crystal & space group & theory & compression modulus [GPa] & experiment \\
\hline
TaAlC2 & R-3m, No. 166 & PBEsol & 262 & - \\
Cs5Ta2Nb3O10F10 & Cm, No. 8 & r²SCAN & 49 & - \\
Cd2ZnSe3 & Imm2 & r2SCAN+rVV10 & 58 & - \\
Nb4As3Se & P-6m2, No. 187 & r²SCAN & 166 & - \\
GdAlO3 perovskite & Pnma & r²SCAN & 203 & bulk modulus 191 GPa (orthorhombic perovskite, single crystal, single-crystal XRD) \\
CsTi6Ge4Si2Te6 & Fmmm, No. 69 & r²SCAN & 34 & - \\
TlBiTiSnO6 & R3m, No. 160 & r²SCAN & 103 & - \\
FeGeO3 & P-1 & r2SCAN+U & 129 & FeGeO3 (phase not stated): bulk modulus 90 GPa \\
full-Heusler Ru2TaAl & - & r²SCAN & 261 & - \\
OsPt7BeSi3 & R3m, No. 160 & r²SCAN & 231 & - \\
LiNbIr8 & Cm, No. 8 & r²SCAN & 306 & - \\
Ca5Zn4V6O24 & I4122, No. 98 & r2SCAN+U & 107 & - \\
gamma-BiBO & - & r²SCAN & 135 & BiB3O6 (C2): bulk modulus 38 GPa (high-pressure powder XRD) \\
TiPd5Hg2 & I4/mmm & r²SCAN & 148 & - \\
BeCdAs4 & Pc, No. 7 & r2SCAN+rVV10 & 61 & - \\
aluminium orthoborate & C2/c, No. 15 & r²SCAN & 85 & AlBO3 (R-3c): bulk modulus 207.2 GPa (synchrotron powder XRD in a diamond anvil cell at room temperature) \\